DFT-HSE06 predicts that monoclinic CsRbKAt3 (space group C2/m, monoclinic) has a formation energy per atom of -1.75 eV/atom.
optB88-vdW gives A15 Fe (space group Pm-3n) a density of states within about 0.4 eV of the Fermi energy of 1.343 states/eV per atom, a spin polarisation of the electronic states near the Fermi level of 15.37 % and a maximum atom-resolved spin moment of 2.255 μB. Measurements on Fe (fcc, Fm-3m) find an ordered moment of 0.7 μB (for Fe, metastable fcc phase).
PET-OMAD-S (machine-learned potential) predicts that B2PAs (space group I-42d) (-0.8% biaxial strain in the (100) plane) has a volume of 12.4 Å³/atom.
PET-OMAD-S (machine-learned potential) gives Cs2AgBiBr6 (space group Fm-3m) (at 2 GPa) a volume of 32.8 Å³/atom.
DFT-r2SCAN predicts that tetragonal Ti5Mo (space group P4/mmm, tetragonal) has a density of states within about 0.2 eV of the Fermi energy of 1.780 states/eV per atom.
vdW-DF gives trigonal In3GaP2As2 (space group P3m1, trigonal) a volume of 28.4 Å³/atom.
SevenNet-0 (machine-learned potential) gives Ba2HgSOBr2 (space group Cm) a formation energy per atom of -1.81 eV/atom.
DFT-HSE06 gives tetragonal AgAlTe2 (space group P-4m2, tetragonal) a B_0 of 46 GPa.
DFT-PBEsol predicts that tetragonal Sr2Pd (space group I4/mmm, tetragonal) has a second-order elastic constant C13 of 12.16 GPa, a second-order elastic constant C33 of 37.69 GPa, a second-order elastic constant C44 of 10.10 GPa, a ν (Hill average) of 0.279, a longitudinal sound velocity v_l (polycrystalline) of 2.966 km s⁻¹ and a S-wave velocity of the polycrystalline material of 1.643 km s⁻¹.
DFT-HSE06 predicts that rhombohedral In2Al3P4Sb (space group R3m, rhombohedral) (ε_biax = +1% in the (11-20) plane) has a calculated min. direct gap of 1.111 eV, an energy difference ΔE with respect to the unstrained lattice of 2.257 meV per atom and a mean biaxial stress (tension positive) of 1.482 GPa.
HSE12 predicts that α-TiCr2 (sheared by +3.38% between the [001] and [110] axes) has a frequency of the lowest Γ-point optical mode (negative values denote imaginary frequencies) of 245.1 cm-1.
DFT-PBEsol gives monoclinic Ga2SeTe2 (space group Cc, monoclinic) (-1.5% (010) biaxial strain, out-of-plane dimension fixed) a frequency of the lowest Γ-point optical mode (negative values denote imaginary frequencies) of 35.64 cm-1.
PET-OMat-S (machine-learned potential) gives tetragonal CdZnGa6 (space group P4/mmm, tetragonal) (remark: without LO-TO splitting) a highest Γ-point phonon frequency of 139 cm-1.
rMS-RPBEl gives tetragonal CdTaN2 (space group P4/mmm, tetragonal) a density of states within about 0.2 eV of the Fermi energy of 0.251 states/eV per atom and an average electron speed at the Fermi level of 6.861 10⁵ m/s.
rev-vdW-DF2 gives KRhSe2 (space group R3m) (+1.5% biaxial strain in the (0001) plane) a volume of 23.8 Å³/atom.
MS-B86bl gives tetragonal RhPt2Mg3 (space group P4/mmm, tetragonal) a density of states within about 0.2 eV of the Fermi energy of 0.269 states/eV per atom.
DFT-PBEsol gives rhombohedral Li4CaN2 (space group R-3m, rhombohedral) a formation energy per atom of -0.34 eV/atom.
WC predicts that Heusler Co2MnGa (space group Fm-3m, cubic) has a calculated E_gap of 0.00 eV. As measured, Co2MnGa (Fm-3m) has a band gap of 0 eV (L2_1 full Heusler, metallic, no gap).
DFT-r2SCAN predicts that hexagonal SrHSI (space group P63mc, hexagonal) has a volume of 30.2 Å³/atom.
DFT-r2SCAN gives Ca4Cu3AuGa2 (space group Cm) (-1% biaxial strain in the (001) plane) a frequency of the lowest Γ-point optical mode (negative values denote imaginary frequencies) of 63.86 cm-1.
PBEsol+DMFT gives orthorhombic Fe4AsP (space group Imma, orthorhombic) (remark: not the ground state) a largest persistent d-electron local moment in the paramagnet of 1.186 μB, a largest instantaneous d-shell magnetic moment of 2.044 μB and a m*/m_band of 2.320.
optPBE-vdW predicts that 3R-TaS2 has a volume of 20.4 Å³/atom. Experimentally, TaS2 (Fmm2) has a volume of 35.06 Å³/atom (diffraction).
DFT-PBEsol gives tetragonal Sr2InO3F (space group P4/nmm, tetragonal) (lattice fixed to that of Ba2InO3F) a frequency of the lowest Γ-point optical mode (negative values denote imaginary frequencies) of -74.04 cm-1.
optB86b-vdW gives trigonal Hf4Al2CB (space group P-3m1, trigonal) a volume of 17.1 Å³/atom.